r2SCAN run on CsNp2O7 (space group P4mm) finished: net moment = 0.0 μB per atom
r²SCAN+rVV10 run on CsCd4As3 (space group R-3m) finished: energy of formation = -0.3 eV per atom
PBE0 run on HeSiO2 (space group R32) finished: energy of formation = -2.2 eV per atom
r²SCANh run on TaRuSb (space group F-43m) finished: band gap by r2SCANh = 1.36 eV
r²SCAN+U run on Ba2CrF6 (space group P2_1/c) finished: volume = 17 Å³ per atom
r²SCAN+U run on KFe3OF8 (space group P4/mmm) finished: net moment = 0.0 μB per atom
r²SCAN+U, with Eu³⁺ and U = 5 eV run on NaEu2BiO6 (space group R3), U: 5, valence: 3 finished: position of the highest filled 4f level by r2SCAN+U = -3.2 eV, position of the lowest empty 4f level by r2SCAN+U = 2.4 eV
r2SCAN run on CsMnCrSe2 (space group P4_2/mmc) finished: largest atomic moment = 4.03 μB, magnetisation = 0.00 T, lead of parallel spins over the best other order = -543 meV per magnetic atom
r²SCAN+rVV10 run on orthorhombic CsPbBr3 (space group Pnma) finished: volume = 39 Å³ per atom [experiment: volume 39.83 Å³/atom (diffraction)]
PBE run on NiSi3P4 (space group I-42m) finished: net moment = 0.0 μB per atom
r²SCAN+rVV10 run on Fr2LiIr(CN)6 (space group Fm-3m) finished: shear modulus = 8 GPa, Young's modulus = 23 GPa
r2SCAN run on Zr4MoSi3 (space group I4/mcm) finished: density = 6.34 g/cm³, cohesive energy = 6.11 eV/atom, states at Fermi level = 0.41 per eV per atom